DFT results

monoclinic CsCu$_3$TiSe$_4$ (space group #11) by r2SCAN => r2SCAN high-frequency relative permittivity 6.45
chalcopyrite BeGeAs$_2$ by r2SCAN => r2SCAN high-frequency relative permittivity 11.09
rhombohedral gallium(II) sulfide (space group #166) by r2SCAN => r2SCAN high-frequency relative permittivity 5.87 [observed: GaS (hexagonal, P63/mmc): electronic permittivity = 6.7 (in the basal plane)]
orthorhombic Ca$_2$ZnO$_3$ (space group #36) by r2SCAN => r2SCAN high-frequency relative permittivity 3.41
tetragonal bismuth oxyselenide (space group #139) by r2SCAN => r2SCAN high-frequency relative permittivity 10.96 [observed: electronic permittivity = 13.3 (single crystal, in the basal plane, infrared reflectivity fit)]
orthorhombic SrCu$_2$GeSe$_4$ (space group #40) by r2SCAN => r2SCAN high-frequency relative permittivity 8.22
Sc2SiO5 (space group C2/c) by r2SCAN => r2SCAN high-frequency relative permittivity 3.49
russellite BWO by r2SCAN => r2SCAN high-frequency relative permittivity 5.68
tetragonal ordered Mg$_{0.2}$Hg$_{0.8}$Te (space group #82) by r2SCAN => r2SCAN high-frequency relative permittivity 12.02
zabuyelite (Li2CO3) (space group C2/c) by r2SCAN => r2SCAN high-frequency relative permittivity 2.34
rhombohedral ordered Mg$_{0.8}$Cd$_{0.2}$S (space group #160) by r2SCAN => r2SCAN high-frequency relative permittivity 4.06
orthorhombic BaCuScS$_3$ (space group #63) by r2SCAN => r2SCAN high-frequency relative permittivity 6.87